DFT results

According to DFT-r2SCAN, zinc silicate-III [Pnma] (+0.5% biaxial strain parallel to (010)) has a volume of 12.4 Å³ per atom. Measurements on unstrained Zn2SiO4 (R-3) find a volume of 12.42 Å³/atom (diffraction).
At the N12 level, Ti2MoPd [P4/mmm] shows a volume of 15.4 Å³ per atom.